Compound & Method & Average volume per atom [Å³ per atom] & experiment \\
\hline
antifluorite Li$_{2}$S & PBE+D3(BJ) & 15 & volume 15.62 Å³/atom (diffraction) \\